First-principles data

Within r2SCAN, tetragonal gold gallium selenide AuGaSe2 [I-42m, #121] is found to have a theoretical VBM–CBM gap of 1.52 eV. Within r2SCAN, a (100) film of Sc5SiSe4 (approximately 9 Å thick, {310} in cubic notation, with tellurium replacing the outermost selenium) is found to have a density of states within about 0.2 eV of the Fermi energy of 0.473 states/eV per atom. Within PBEsol, the (0 1 0) face of orthorhombic CdPb2SeTe2 [Imm2, #44] (6.2 Å slab) is found to have an ionisation energy of 4.45 eV. A neutral Sn vacancy in CdAl2SnO6 [R3] (40-atom cell) was studied in TASK, where its cell spin magnetic moment equals 4 μB and its largest on-site spin moment equals 0.595 μB. A (100) film of copper nickel oxide CuNiO2 (~7 Å thick, indexed on the ordered crystal's axes, outermost Cu replaced by Li) was studied in PBEsol, where its nearest-neighbor distance averaged over all atoms equals 1.899 Å, its z_max − z_min of the atomic positions equals 4.550 Å and its first-neighbor distance from a substitutional site to the film's host atoms equals 1.936 Å. Within PET-MAD-S 1.6 (machine-learned potential), the (100) surface of Ca3Mg2Al7 [C2/m] (9.2 Å film) is found to have a surface energy γ of 0.88 J m⁻². Ni5AuAgIn5 [Cm] was studied in r2SCAN, where its density of states within about 0.4 eV of the Fermi energy equals 0.465 states/eV per atom. Within HSE06, the (1 0 1) face of tetragonal iron nitride Fe8N [I4/mmm, #139] (8.3 Å slab) is found to have a theoretical VBM–CBM gap of 0.00 eV. L12 TiPt3 [Pm-3m] was studied in PBEsol, where its enthalpy of formation equals -0.89 eV atom⁻¹. The point defect Zr_Hf in tetragonal Ga2CuIr2FeHf2 [P-4m2, #115] (dopant: Zr, 25%) was studied in LDA (remark: doubtful: the cells may differ in a second way, such as a distortion that only some of them made, so their differences needn't come from the stated change), where its cell spin magnetic moment equals 1.003 μB and its largest on-site spin moment equals 0.592 μB. Within HSE06, the (1 0 0) face of orthorhombic intermetallic La2Rh2Pd [Immm, #71] (9.1 Å slab) (remark: doubtful: it includes the strain energy of another functional's geometry) is found to have a surface energy γ of 1.10 J m⁻². The (001) surface of Bi2SO6 [C2/c] (3.9 Å film) was studied in HISS (remark: doubtful: it includes the strain energy of another functional's geometry), where its surface energy γ equals 0.27 J m⁻². Zr substituting for V (site 1 of 2) in Ta3NbV2C6 [P4mm] (1 in 8) was studied in PBEsol, where its density of states within about 0.4 eV of the Fermi energy equals 0.396 states/eV per atom. Rh substituting for Pt (site 2 of 2) in HfSnPt2Se8 [P2/m] (1 in 4) was studied in rVV10, where its substitution energy equals -0.06 eV. L12 Fe3Ge was studied in MS-B86bl, where its density of states within about 0.4 eV of the Fermi energy equals 0.634 states/eV per atom, its spin polarization ratio near the Fermi energy equals -25.72 % and its largest on-site spin moment equals 2.250 μB. When it is measured, the ordered moment is 2.2 μB (for Fe, magnetization and Mossbauer spectroscopy). Within PBEsol, a neutral Na interstitial in FrNa2P [Pmmn] (32-atom cell, from the pure elements) is found to have a ΔE_f of 1.14 eV. The (1 0 0) face of tetragonal gallium aluminum arsenide Ga3Al2As5 [I-4m2, #119] (8.0 Å slab) was studied in r2SCAN, where its conduction band minimum below the vacuum level equals 4.01 eV. The point defect Al_Pb (4-fold site) in tetragonal Pb2BaF5I [P4/nmm, #129] (1 in every 8 substituted) was studied in HSE06, where its theoretical widest band gap in the vicinity of the Fermi level equals 3.380 eV and its theoretical occupied-unoccupied gap equals 0.000 eV. The point defect Sn_Si (11-fold site) in triclinic iron aluminum silicide Fe3Al2Si3 [P-1, #2] (dopant: Sn, 8.33%) was studied in HSE06, where its unit-cell edge length a equals 4.579 Å, its cell length b equals 6.287 Å, its unit cell dimension c equals 7.438 Å, its mean dopant–neighbour distance over the 11 closest atoms equals 2.613 Å and its per-atom volume change ΔV/V_0 equals 2.882 %. Within vdW-DF2, the (110) surface of TiNb [I4/mmm] (8.2 Å film) is found to have a density of states within about 0.2 eV of the Fermi energy of 1.486 states/eV per atom. Within HISS, monoclinic MoK2Cl4Br2 [C2/m, #12] is found to have a largest on-site spin moment of 1.550 μB. Within SCAN+rVV10, the (1 0 0) face of tetragonal intermetallic Y2Pt2In [P4/mbm, #127] (15.4 Å slab) (remark: doubtful) is found to have a density of states within about 0.2 eV of the Fermi energy of 0.562 states/eV per atom. Within vdW-DF-cx, the (10-10) surface of Y2Zn6Ge3 [P-62m] (6.5 Å film) (remark: doubtful: it includes the strain energy of another functional's geometry) is found to have a surface energy γ of 1.36 J m⁻². Within r2SCAN, the point defect Ir_Y⁰ in cubic intermetallic CaYIr4 [F-43m, #216] (cell size N_atoms = 24) is found to have a density of states within about 0.4 eV of the Fermi energy of 0.776 states/eV per atom.